NaY2AgSe4 (space group P2/m), at 2 GPa
functional: HSE06
calculated band-gap energy: 2.43 eV

Ta5 W1 (space group P-1)
functional: r2SCAN-L
calculated band-gap energy: 0.00 eV

Cs5HBrF3 (space group Cm)
functional: DD-RSH-CAM+SOC
calculated band-gap energy: 6.44 eV

cadmium diarsenide (space group I4122), ε = -2.25% along [110], all other strain components zero
functional: HSE06
calculated band-gap energy: 0.89 eV
measured: unstrained CdAs2 (tetragonal, I4122): band gap 1.0 eV

diamond-cubic germanium
functional: HSE06
calculated band-gap energy: 0.87 eV

B2 Ca1 O6 Ti1 (space group R-3c)
functional: HSE06
calculated band-gap energy: 5.03 eV

MnP-type tungsten phosphide, ε = +2% along [100], all other strain components zero
functional: r2SCAN
calculated band-gap energy: 0.00 eV
measured: unstrained WP (Pnma): band gap 0 eV (a metal, no gap)

Al1 Si2 Y2 (space group C2/m)
functional: PBEsol
calculated band-gap energy: 0.00 eV

Cd1 Pb2 S4 Sn1 (space group R3m)
functional: PBE0+SOC
remark: doubtful: the cells may differ in a second way, such as a distortion that only some of them made, so their differences needn't come from the stated change
calculated band-gap energy: 1.37 eV

Mn2FeSi (space group F-43m), on the lattice of Mn2FeGe
functional: r2SCAN+rVV10
calculated band-gap energy: 0.00 eV

C6H4ClNO2 (space group P1), at 3 GPa
functional: r2SCAN+rVV10
calculated band-gap energy: 3.09 eV

CaHgO2 (space group R-3m)
functional: HSE06
calculated band-gap energy: 3.80 eV

F8 Mg1 Y2 (space group C2/m), +1.5% strain applied along the [010] axis
functional: HSE06
calculated band-gap energy: 9.54 eV

Ba4H4IBr3 (space group I4mm)
functional: PBEsol+D3(BJ)
calculated band-gap energy: 3.37 eV

C2 Li1 O2 (space group C2/m), (010) in-plane biaxial strain of +1%
functional: PBEsol
calculated band-gap energy: 2.17 eV

K2MgZrS4 (space group P2/m)
functional: GW (G₀W₀@HSE06)
calculated band-gap energy: 2.90 eV

YPdZn2Al (space group Imm2)
functional: BEEF-vdW
calculated band-gap energy: 0.00 eV

Hf2N2Se (space group P-3m1)
functional: r2SCAN
calculated band-gap energy: 0.92 eV

Al1 Ca1 Ga3 (space group I-4m2)
functional: HSE06
calculated band-gap energy: 0.00 eV

C1 Ge2 Sn5 (space group Amm2)
functional: HSE06
calculated band-gap energy: 0.00 eV

niobium dioxide (space group Pa-3)
functional: OFR2
calculated band-gap energy: 0.00 eV
measured: NbO2 (I41/a): band gap 0.88 eV

ZnPbAsSb (space group Cc), on the lattice of ZnSnAsSb
functional: HSEsol+SOC
calculated band-gap energy: 0.00 eV

osmium tetraphosphide (space group C2221)
functional: HSE06
calculated band-gap energy: 1.39 eV
measured: OsP4 (r, CdP4 type, P21/c): band gap 0.4 eV (powder, 300 to 500 K, thermal gap, twice the resistivity activation energy, resistivity vs temperature)

Ni1 Ru1 W2 (space group P4/mmm)
functional: HSE06
calculated band-gap energy: 0.00 eV